DFT-HSE06 gives a neutral Ga monovacancy (site 2 of 2) in ordered In0.4Ga0.6P [C2] (30 atoms per supercell) a calculated maximum bandgap in the neighbourhood of the Fermi energy of 1.749 eV and a calculated gap between the highest occupied and lowest unoccupied levels of 0.000 eV. When In0.4Ga0.6P (alloy, F-43m) is measured, the band gap is 1.85 eV (approximate; 30-35 nm film made by In ion implantation of GaP(111) and annealing).

DFT-PBEsol gives a neutral Ti monovacancy in Rh5Ti2Si [Pbam] (32 atoms per supercell) an electronic density of states near the Fermi level (within about 0.4 eV) of 0.549 states/eV per atom.

DFT-r2SCAN gives Sn2NiCo3Y4 [Cm] an electronic density of states near the Fermi level (within about 0.4 eV) of 0.604 states/eV per atom, a spin polarisation in the vicinity of the Fermi level of -23.75 %, a maximum local spin moment of 1.510 μB and a ΔH_mix relative to Y2Ni2Sn (Cmmm) and Y2Co2Sn (Cmmm) of 17.38 meV atom⁻¹.

DFT-PBEsol predicts that TcRb2Cl2I4 [C2/m] has an electronic density of states near the Fermi level (within about 0.2 eV) of 1.271 states/eV per atom.

DFT-HSE06 predicts that a (100) film of BaCaZn (about 14 Å thick (on the ordered crystal's own axes)) has a calculated E_gap of 0.0 eV.

r2SCAN+SOC gives the (10-10) surface of Hf2VN3 [P-3m1] (8.1 Å film) (remark: doubtful) a WF of 3.7 eV.

PET-MAD-S 1.6 (machine-learned potential) gives the (11-20) facet of BiCuBa [P-6m2] (d_slab = 11.6 Å) an E_surf of 0.7 J/m².

evGW0@r2SCAN gives TlCsTe [P3m1] a calculated maximum bandgap in the neighbourhood of the Fermi energy of 3.024 eV and a calculated gap between the highest occupied and lowest unoccupied levels of 3.024 eV.

HISS gives a Hf dopant on a La site (site 2 of 2) in La6P5S [C2/m] (substituted fraction x = 1/18) (remark: doubtful) an electronic density of states near the Fermi level (within about 0.4 eV) of 0.193 states/eV per atom.

DFT-r2SCAN gives GaAlMgSe2Te2 [C2] a formation energy per atom of -0.8 eV per atom.

r2SCAN+rVV10 predicts that the (110) facet of Ni4ScMg3 [P4/mmm] (d_slab = 8.7 Å) has an electronic density of states near the Fermi level (within about 0.2 eV) of 0.459 states/eV per atom.

DFT-PBEsol predicts that the (111) facet of Sn2Sc6N [Fm-3m] (d_slab = 5.1 Å) has a WF of 3.8 eV.

LDA+U gives α-Li2O a calculated maximum bandgap in the neighbourhood of the Fermi energy of 4.865 eV and a calculated gap between the highest occupied and lowest unoccupied levels of 4.865 eV. As measured, it has an optical gap of 6.6 eV (optical absorption).

MVS predicts that the (001) facet of InHBr [C2/m] (d_slab = 8.9 Å) has an electron affinity (EA) of 2.6 eV.

DFT-HSE06 gives the (010) surface of Sn3Ge2Si [Cm] (4.3 Å film, hydrogen-capped) (remark: doubtful: this k-mesh is coarse for a metal) an IP of 5.3 eV.

DFT-r2SCAN predicts that a Zn dopant on a Ga site (site 1 of 2) in AlGa2As3 [C2221] (substituted fraction x = 1/8) has a cell length a of 5.654 Å, a length of lattice vector b of 17.06 Å, a cell length c of 5.662 Å, a mean dopant–neighbour distance over the 4 closest atoms of 2.441 Å and a ΔV_atom/V_atom of -0.212 %.

DFT-r2SCAN gives Pd2RhFe3 [Cmmm] an electronic density of states near the Fermi level (within about 0.2 eV) of 0.735 states/eV per atom, a spin polarisation in the vicinity of the Fermi level of -56.52 % and a maximum local spin moment of 3.185 μB.

r2SCAN+SOC gives Hf substituting for Ta (site 1 of 2) in Ta2WMoC4 [P3m1] (1 in 8) an electronic density of states near the Fermi level (within about 0.4 eV) of 0.470 states/eV per atom.

SOGGA gives a (010) slab of GaCuAu4 (~11 Å thick ({001} of the parent tetragonal lattice)) an electronic density of states near the Fermi level (within about 0.2 eV) of 0.358 states/eV per atom.

DFT-r2SCAN predicts that the (11-20) facet of CrScAs2 [R-3m] (d_slab = 7.5 Å) has an electronic density of states near the Fermi level (within about 0.2 eV) of 0.417 states/eV per atom, a spin polarisation in the vicinity of the Fermi level of 41.87 % and a maximum local spin moment of 3.647 μB.

DFT-r2SCAN gives an Au dopant on a Pt site (site 1 of 3) in Pt10Na3Si5 [R32] (substituted fraction x = 1/20) an energy of substitution of 0.4 eV.

DFT-r2SCAN gives γ-Mg2SiO4 a cell length a of 8.062 Å. Experimentally, it has a = 8.065 Å (γ, spinel type (ringwoodite), single crystal).

DFT-r2SCAN gives CuNi8 [I4/mmm] an electronic density of states near the Fermi level (within about 0.4 eV) of 1.190 states/eV per atom, a spin polarisation in the vicinity of the Fermi level of -74.88 % and a maximum local spin moment of 0.719 μB.

DFT-PBEsol gives a neutral N monovacancy in TiZrN [C2/m] (36 atoms per supercell) an electronic density of states near the Fermi level (within about 0.4 eV) of 0.775 states/eV per atom.

AM05 predicts that the (100) facet of NbYN2 [Pnma] (d_slab = 5.6 Å) (remark: doubtful: it includes the strain energy of another functional's geometry) has an E_surf of 2.6 J/m².

DFT-PBEsol gives the (100) facet of Ca2CdSbBi [Cmc21] (d_slab = 7.0 Å) an IP of 4.1 eV.

DFT-r2SCAN gives Ni4Pt4Fe3 [Immm] an electronic density of states near the Fermi level (within about 0.4 eV) of 0.752 states/eV per atom, a spin polarisation in the vicinity of the Fermi level of -58.24 % and a maximum local spin moment of 3.311 μB.

rev-vdW-DF2 gives ordered As2S1.5Te1.5 [Cm] a harmonic mean of the directional hole effective masses of 0.296 mₑ.

DFT-r2SCAN gives a Cd dopant on a Pd site in PdTe2 [P-3m1] (16.7% Cd-doped) an electronic density of states near the Fermi level (within about 0.4 eV) of 0.462 states/eV per atom.

DFT (LDA) gives BiSb3Se4Cl4 [Cm] a formation energy per atom of -0.6 eV per atom.

WC predicts that the (010) facet of ordered Mg0.5Zn0.5Se [Pmc21] (d_slab = 14.2 Å) has an IP of 5.9 eV.

DFT-r2SCAN predicts that ZnLiRuZr3 [I4/mmm] has a mean atomic volume of 18 Å³ per atom.